Computed values

zincblende ZnSe, +1.5% strain applied along the [001] axis by SOGGA (remark: doubtful) → mean electronic dielectric constant ε∞ 7.441, zero-frequency electronic refractive index (directional average) 2.728 [experiment: unstrained ZnSe (F-43m): electronic permittivity 6.2, refractive index 2.4462 (polycrystal, at 2000 nm, 293 K)]
ordered NaSe0.5S0.5 (#186) by DFT-LDA (remark: doubtful) → mean electronic dielectric constant ε∞ 5.765, zero-frequency electronic refractive index (directional average) 2.401
AlGa3P2Sb2 (#5), under biaxial strain of -1% in the (100) plane by GGA-PBEsol (remark: doubtful) → mean electronic dielectric constant ε∞ 13.14, zero-frequency electronic refractive index (directional average) 3.625
MgCd2S3 (P3m1) by HLE16 → mean electronic dielectric constant ε∞ 3.924, zero-frequency electronic refractive index (directional average) 1.981